[DFT-PBE] ordered YIn₀.₅Ga₁.₅N₃ in No. 157: directional harmonic mean hole mass ⟨1/m_h*⟩⁻¹ = 3.749 m0
[DFT-r2SCAN] Co in Fm-3m, at 20 GPa: electronic density of states near the Fermi level (within about 0.2 eV) = 0.712 states/eV per atom, average Fermi velocity = 5.135 10⁵ m/s, electron spin polarization in an energy window around E_F = -66.86 %, maximum local spin moment = 1.819 Bohr magnetons [experimental value: Co (cubic close-packed (fcc), nanocrystalline, Fm-3m): ordered moment = 1.8 μB (film, 21.6 nm, for Co, 300 K, SQUID magnetometry)]
[HSE03] aluminium sulfide in No. 146: computed bandgap energy = 2.74 eV [experimental value: Al2S3 (α, P61): band gap = 4.1 eV (300 K)]
[DFT-r2SCAN] AlKSTe in No. 25: computed lowest direct band-gap energy E_dir = 0.749 eV
[PBEsol+D3] zinc-blende CdTe in F-43m, -0.75% biaxial strain in the (001) plane: E(ε) − E(0) = 0.533 meV/atom, direction-averaged in-plane stress σ_ip (positive for tension) = -0.310 GPa
[PBE+D3(BJ)] MgTeO in No. 146: V/N = 16.8 Å³ per atom
[HSE06@PBE] ferroelectric lithium tantalate, -3% equibiaxial strain in (0001): computed bandgap energy = 5.73 eV [experimental value: unstrained LiTaO3 (R3c): band gap = 4.64 eV (optical absorption edge)]
[DFT-r2SCAN] BiCd₃NAs₂ in No. 187: formation energy from the elements = 0.24 eV atom⁻¹
[DFT-PBE] ordered SrZr₀.₅Hf₀.₅O₃ in No. 25 (remark: doubtful: it includes the strain energy of another functional's geometry): formation energy from the elements = -3.32 eV atom⁻¹
[DFT-r2SCAN] Sc₃YIn₄N₈ in No. 156, -2% equibiaxial strain in (11-20): m_e* = 0.22 m0
[PET-OMat-S (machine-learned potential)] NbZrSiGe in No. 25: formation energy from the elements = -0.40 eV atom⁻¹
[DFT-PBE] Co₁₀B₄CTe in No. 97, -3% equibiaxial strain in (001) (remark: doubtful): E(ε) − E(0) = 20.76 meV/atom
[DFT-HSE06] ZrGe₄SiN₈ in No. 12: computed lowest direct band-gap energy E_dir = 2.015 eV
[DFT-PBE] iron(II) aluminate in No. 227, ε_[110] = -2%, uniaxial: maximum local spin moment = 3.477 Bohr magnetons, E(ε) − E(0) = 2.557 meV/atom, uniaxial normal stress (compression negative) = -4.275 GPa
[DFT-PBE] BiK₂SbO₆ in No. 146, -4.5% equibiaxial strain in (10-10): V/N = 16.0 Å³ per atom
[DFT-r2SCAN] Co5Ni2SiGe3 in P-6m2, at 6 GPa: net magnetization = 0.37 μB/atom